DFT results

[HSE06] Lu2S (P4/nmm): calculated band gap = 0.00 eV
[LDA] NiPtFe (No. 107), +0.8% biaxial strain parallel to (110): calculated band gap = 0.00 eV
[r2SCAN+SOC] La2Pd2O5 (P42/m), +4.5% shear strain between [001] and [110]: calculated band gap = 1.45 eV
[LDA] FeB-type hafnium monosilicide, at 2.5 GPa: calculated band gap = 0.00 eV
[DD-RSH-CAM] Sn2HgMgP4 (No. 82): calculated band gap = 1.27 eV
[HSE12] Ni6BSn2 (Fm-3m): calculated band gap = 0.00 eV
[vdW-DF3-opt2] pilsenite (Bi4Te3) (No. 166): calculated band gap = 0.00 eV
[SCAN+rVV10] CrWZr4 (No. 123): calculated band gap = 0.00 eV
[HSE06] barium zinc fluoride (No. 63): calculated band gap = 6.92 eV
[r2SCAN+rVV10+SOC] K2PbSnCl6 (R3): calculated band gap = 2.67 eV
[HSE06] cubic BAs (F-43m): calculated band gap = 1.82 eV [measured: band gap 1.83 eV (zincblende, single crystal, UV-Vis transmission)]
[HSE06] Mg2Cu (P63/mmc): calculated band gap = 0.00 eV [measured: Mg2Cu (Fddd): band gap 0 eV (metallic, no gap)]